Computed values

With PET-OMat-S (machine-learned potential), we obtain for zinc-blende AlP in F-43m (+1.6% uniaxial strain along [001]) an average volume per atom of 21 Å³ per atom. Calculations on B2 MgAg in Pm-3m, cubic (at 15 GPa) with PBE+D4 yield an average volume per atom of 15 Å³ per atom. As measured, MgAg (Pm-3m) at ambient pressure has a volume of 17.64 Å³/atom (diffraction). Calculations on face-centered cubic Li (biaxially strained by +3.6% in the (110) plane) with GGA-PBEsol yield an average volume per atom of 21 Å³ per atom. Experiment gives unstrained Li (Fm-3m) a volume of 21.35 Å³/atom (diffraction). With GGA-PBEsol, we obtain for L12 PdCu3 an average volume per atom of 12 Å³ per atom. As measured, it has a volume of 12.56 Å³/atom (diffraction). Calculations on ZnTe (at 3 GPa) with GGA-PBEsol yield an average volume per atom of 27 Å³ per atom. Experiment gives ZnTe (F-43m) at ambient pressure a volume of 28.22 Å³/atom (diffraction). Calculations on TiCuAl2 in P4/mmm, tetragonal with GGA-PBEsol yield an average volume per atom of 14 Å³ per atom. Calculations on AlH3 in R-3c with revPBE+D3(BJ) yield an average volume per atom of 8 Å³ per atom. Measurements on AlH3 (Pnnm) find a volume of 9.52 Å³/atom (293 K, diffraction). With GGA-PBE, we obtain for rock-salt NbC in Fm-3m, cubic an average volume per atom of 11 Å³ per atom. Experimentally, it has a volume of 11.16 Å³/atom (diffraction). With PET-OMat-S (machine-learned potential), we obtain for delafossite CuGaO2 (biaxially strained by -1.2% in the (0001) plane) an average volume per atom of 11 Å³ per atom. In the lab, unstrained CuGaO2 (R-3m) shows a volume of 11.32 Å³/atom (diffraction). With r²SCAN, we obtain for TiN (at 1.5 GPa) an average volume per atom of 9 Å³ per atom. In experiments on TiN (Fm-3m) at ambient pressure, the volume is 9.49 Å³/atom (diffraction). Calculations on NaNCO in R3m, rhombohedral (biaxially strained by -1.5% in the (0001) plane) with r²SCAN yield an average volume per atom of 13 Å³ per atom. Measurements on unstrained NaNCO (R3m) find a volume of 13.93 Å³/atom (diffraction). With PBEsol+D3, we obtain for cubic ZnS an average volume per atom of 19 Å³ per atom. When it is measured, the volume is 19.09 Å³/atom (diffraction). With vdW-DF-C09, we obtain for B2 NiAl an average volume per atom of 12 Å³ per atom. In experiments on it, the volume is 11.96 Å³/atom (diffraction). With rSCAN, we obtain for CuAu-ordered Ga0.5Al0.5N in P-4m2, tetragonal an average volume per atom of 11 Å³ per atom. Calculations on B2NP in P3m1, trigonal (biaxially strained by -0.75% in the (0001) plane) with GGA-PBEsol yield an average volume per atom of 9 Å³ per atom. With PBE+D3(BJ), we obtain for rock-salt CaTe (biaxially strained by +2% in the (001) plane) an average volume per atom of 32 Å³ per atom. In the lab, unstrained CaTe (Fm-3m) shows a volume of 31.93 Å³/atom (diffraction). With PBE+D3, we obtain for CdS in P63mc an average volume per atom of 25 Å³ per atom. Experiment gives CdS (F-43m) a volume of 24.81 Å³/atom (diffraction). With GGA-PBEsol, we obtain for K2S in Fm-3m, cubic an average volume per atom of 33 Å³ per atom. As measured, K2S (Fm-3m) has a volume of 33.65 Å³/atom (diffraction). Calculations on La2S3 in P-3m1, trigonal with PW91 yield an average volume per atom of 27 Å³ per atom. Measurements on La2S3 (Pnma) find a volume of 25.78 Å³/atom (diffraction). Calculations on Cs2NaYCl6 in Fm-3m with GGA-PBEsol yield an average volume per atom of 30 Å³ per atom. In the lab, Cs2NaYCl6 (Fm-3m) shows a volume of 30.97 Å³/atom (diffraction). Calculations on cubic antiperovskite Sr3NSb with GGA-PBEsol yield an average volume per atom of 27 Å³ per atom. With r²SCAN, we obtain for rock-salt HfN in Fm-3m, cubic (at 3 GPa) an average volume per atom of 11 Å³ per atom. Measurements on HfN (Fm-3m) at ambient pressure find a volume of 11.53 Å³/atom (diffraction). With GGA-PBEsol, we obtain for rock-salt TaC in Fm-3m, cubic (uniaxial strain ε = +3.6% along [001]) an average volume per atom of 11 Å³ per atom. In experiments on unstrained TaC (Fm-3m), the volume is 11.04 Å³/atom (diffraction). With GGA-PBEsol, we obtain for fluorite-type SiO2 an average volume per atom of 8 Å³ per atom. Experiment gives SiO2 (P3221) a volume of 12.58 Å³/atom (298 K, diffraction).